DFT results

Crystal, Symmetry, Case, Theory, Result, experimental value
lanthanum osmium oxide (La4Os6O19), "I23, cubic", -, r2SCAN, volume 12.8 Å³ per atom, volume 12.78 Å³/atom (diffraction)
calcium aluminum oxide (CaAl4O7), "C2/c, monoclinic", -, "diffusion Monte Carlo on cohesion (with LDA's fixed nodes, against r2SCAN)", correction by diffusion Monte Carlo to the cohesive energy -0.02 eV per atom, -
erbium cobalt boride (ErCo2B2), "I4/mmm, tetragonal", "(105) facet, spin-restricted", r2SCAN, work function 3.37 eV, -
Ti3GeO8, "C222, orthorhombic", -, r2SCAN+U, shear modulus 69 GPa; Young's modulus 185 GPa, -
calcium manganese antimonide (CaMnSb2), "P4/nmm, tetragonal", -, r2SCAN, magnetic moment 0.00 μB per atom, -
BaCuTe2O7, "Ama2, orthorhombic", -, r2SCAN, magnetic moment 0.00 μB per atom, -
Ni3(AsO4)2, Cmce, -, r2SCAN+U, volume 10.5 Å³ per atom, volume 10.51 Å³/atom (diffraction)
Ag2CdGeS4, "Pmn21, orthorhombic", -, HSE06, theoretical band gap 1.78 eV, "Ag2CdGeS4 (Pna21): optical gap 2.32 eV (at an unstated temperature, by diffuse reflectance spectroscopy)"
TlAuS2, P4/mbm, -, AFQMC on cohesion (with the RPA's size correction), cohesive energy by AFQMC 3.169 eV per atom; share of the cohesive energy that comes from correlation 64 %, -
Co4Pd3, I4/mmm, (001) surface, r2SCAN, surface energy 1.61 J/m², -
Co3TeO6, "C2/c, monoclinic", -, r2SCAN+U, largest atomic moment 2.59 μB; magnetisation 0.00 T; lead of parallel spins over the best other order -10 meV per magnetic atom, "Co3TeO6 (R3): ordered moment 2.87 μB (for Co, 1.5 K, neutron powder diffraction)"
NiAsO3, P-31m, -, derived from the RPA on the spins' coupling (on r2SCAN+U's orbitals), lead of the best antiparallel order over parallel spins by the RPA 8 meV per magnetic atom, -
chalcopyrite CuBSe2, I-42d, -, PBEsol, formation energy -0.13 eV per atom, -
vanadium oxide (V2O5), "Pmmn, orthorhombic", -, HSE06, magnetic moment 0.00 μB per atom, -
aluminum selenide (Al2Se3), "Cc, monoclinic", -, r2SCAN, shear modulus 23.3 GPa; Young's modulus 57 GPa, -
Mn2Be3B2, Cmmm, -, r2SCAN, theoretical band gap 0.00 eV, -
palladium lead arsenide (Pd5PbAs), "P4/mmm, tetragonal", -, "r2SCAN, at 300 K with vibrations", volume at 300 K with vibrations by r2SCAN 16.99 Å³ per atom, -
lanthanum yttrium oxide (La3YO6), "R-3, rhombohedral", -, diffusion Monte Carlo on cohesion (with LDA's fixed nodes), cohesive energy by diffusion Monte Carlo 7.23 eV per atom, -
wurtzite BP, -, -, r2SCAN+rVV10, volume 11.6 Å³ per atom, BP (F-43m): volume 11.77 Å³/atom (diffraction)
Co2Sc2O3Se2, "Immm, orthorhombic", -, r2SCAN, volume 15.6 Å³ per atom, -
SbTeSe, C2/m, -, HSE06, theoretical band gap 0.30 eV, -
Li5PS, "P63/mmc, hexagonal", -, r2SCAN, shear modulus 37 GPa; Young's modulus 85 GPa, -
Ag2CdSiS4, "Pc, monoclinic", -, "an optimally tuned hybrid (PBE-based, with a spin-orbit correction)", "theoretical excess of the least direct gap over the band gap, by the optimally tuned hybrid 0.06 eV", -
lanthanum ruthenium silicide (LaRuSi3), "I4mm, tetragonal", -, r2SCAN, density 5.94 g/cm³; energy above competing phases 4 meV/atom; cohesive energy 5.58 eV/atom; states at Fermi level 0.37 per eV per atom, -
Fe5AlSi4, P212121, -, r2SCAN, density 6.18 g/cm³; energy above competing phases 39 meV/atom; cohesive energy 4.82 eV/atom; states at Fermi level 0.49 per eV per atom, -
Mg6Se5S, "C2/m, monoclinic", -, diffusion Monte Carlo on cohesion (with LDA's fixed nodes), cohesive energy by diffusion Monte Carlo 3.61 eV per atom, -
Fe3O2(O2)3, "R-3m, rhombohedral", -, PBEsol+DMFT at 600 K, "magnetic ions' share of the states at the poorer edge of the gap by DMFT, taken as 0 if there is no gap or a wide band sets it 0.00 %", -
rubidium lithium ruthenium hydride (Rb2LiRuH6), "P-3m1, trigonal", (10-10) facet, r2SCAN, surface energy 0.21 J/m², -
inverse perovskite Sc3InN, -, -, "a learned potential, at 300 K with vibrations, on a structure that the potential relaxed and DFT didn't", volume at 300 K with vibrations by a learned potential 17.61 Å³ per atom, volume 17.60 Å³/atom (diffraction)
orthorhombic FeSi2, -, "(101) facet, spin-restricted", r2SCAN, surface energy 1.95 J/m², -
sodium tantalum nitride (NaTa3N5), "Cmcm, orthorhombic", -, PBEsol+DMFT at 600 K, "magnetic ions' share of the states at the poorer edge of the gap by DMFT, taken as 0 if there is no gap or a wide band sets it 0.00 %", -
orthorhombic ZnSnN2, Pna21, (120) surface, r2SCAN+rVV10, surface energy 1.79 J/m², -